DFT results

Task: estimate the PBEsol+D3(BJ) result for AlGaIn2O6 in R3, No. 146.
Answer: theoretical energy gap 1.84 eV

Q: What does DFT (PBEsol) give for CdCoAs in P4/nmm, No. 129?
A: The theoretical energy gap is 0.00 eV.

Task: estimate the DFT-LDA result for a sheet of Bi2Te2Se in R-3m, No. 166 (2-layer).
Answer: theoretical energy gap 0.43 eV
Measurements on bulk Bi2Te2Se (kawazulite, rhombohedral tetradymite-type, R-3m) find a band gap of 0.3 eV (single crystal, 295 K, infrared reflectance with Kramers-Kronig analysis).

Q: What does DFT-LDA give for alpha-Cr(001) (5.6-Å-thick slab) (remark: doubtful)?
A: The theoretical energy gap is 0.00 eV.
When bulk Cr (Im-3m) is measured, the band gap is 0 eV (a metal, no gap).

Task: estimate the DFT (PBEsol) result for the (10-10) surface of nickeline (NiAs) in P63/mmc (6.2 Å film).
Answer: theoretical energy gap 0.00 eV
In the lab, bulk NiAs (niccolite, P63/mmc) shows a band gap of 0 eV (metallic, no gap).

Q: What does HSE06@PBE give for α-Ga2O3(0001) in R-3c, No. 167 (9.1-Å-thick slab)?
A: The theoretical energy gap is 4.27 eV.
As measured, bulk Ga2O3 (α, corundum, R-3c) has a band gap of 5.1 eV.

Task: estimate the DFT (PBEsol) result for AlGa2BN2As2 in Pm, No. 6.
Answer: theoretical energy gap 0.00 eV

Task: estimate the HSE06 hybrid DFT result for HfTiGe2Te8 in Cm.
Answer: theoretical energy gap 0.68 eV

Task: estimate the rVV10 result for anti-CdCl2-type Cs2O.
Answer: theoretical energy gap 0.73 eV
Experiment gives it an optical gap of 1.65 eV (an indirect edge, at 4.2 K, by optical absorption).

Task: estimate the HSE03 result for GeBi2Te4 in R-3m, No. 166.
Answer: theoretical energy gap 0.75 eV
Experiment gives it a band gap of 0.23 eV.

Q: What does HSE03 give for GaAlIn3N2As3(010) in Cm, No. 8 (7.8-Å-thick slab)?
A: The theoretical energy gap is 1.20 eV.

Q: What does HSE06@PBE give for gamma-AlLiO2?
A: The theoretical energy gap is 6.43 eV.

Q: What does HSE06 hybrid DFT give for Mn2TiCa2O8 in C2/m, No. 12?
A: The theoretical energy gap is 3.61 eV.

Task: estimate the HSE06@PBE result for the (001) surface of pyrite-type PtP2 in Pa-3 (11.4 Å film) (remark: doubtful: the step to a band edge, which was taken from another method's bands, may not hold here).
Answer: theoretical energy gap 0.39 eV

Task: estimate the LDA (VWN) result for Sn5Si3 in P-43m, No. 215.
Answer: theoretical energy gap 0.00 eV

Task: estimate the BLYP result for Al4W(110) in I4/m, No. 87 (9.3-Å-thick slab).
Answer: theoretical energy gap 0.00 eV

Task: estimate the DFT-LDA result for Si2GeSn(100) in Pmma, No. 51 (H-terminated 6.0 Å slab).
Answer: theoretical energy gap 0.66 eV

Task: estimate the PW91 result for Al2CuCo in P4/mmm, No. 123.
Answer: theoretical energy gap 0.00 eV

Task: estimate the HSE06@PBE result for ZrHfSe4 in Pc, No. 7.
Answer: theoretical energy gap 1.61 eV

Task: estimate the r2SCAN meta-GGA result for LuCsS2(11-20) in R-3m, No. 166 (5.9-Å-thick slab).
Answer: theoretical energy gap 2.19 eV

Q: What does HSEsol give for ZrHfBa2O6 in P4/mmm, No. 123?
A: The theoretical energy gap is 4.71 eV.

Q: What does DFT (PBEsol) give for Al2GaInP4(11-20) in R3m, No. 160 (7.9-Å-thick slab)?
A: The theoretical energy gap is 1.30 eV.

Task: estimate the PBE0 result for Ti3HfO8 in I-42m, No. 121.
Answer: theoretical energy gap 4.73 eV

Q: What does DFT (PBE) give for ScNb3Re2 in Imm2?
A: The theoretical energy gap is 0.00 eV.